Crystal & Symmetry & Case & Theory & Remark & Volume per atom [Å³ per atom] & experiment \\
\hline
MnBi$_{2}$ & Pnnm & - & vdW-DF2 & not the ground state; doubtful: it relaxed to a cell whose proportions differ from the given one's by over 8% & 30.6 & - \\
TeO$_{3}$ & R-3c & -4.5% equibiaxial strain in (11-20) & PBEsol+D3(BJ) & - & 10.6 & unstrained TeO3 (R-3c): volume = 11.35 Å³/atom (diffraction) \\
NbVB4 & Pmma & 2 + 2 superlattice & r2SCAN & - & 8.6 & - \\
AgSnI$_{3}$ & P1 & - & PBEsol & doubtful & 35.8 & - \\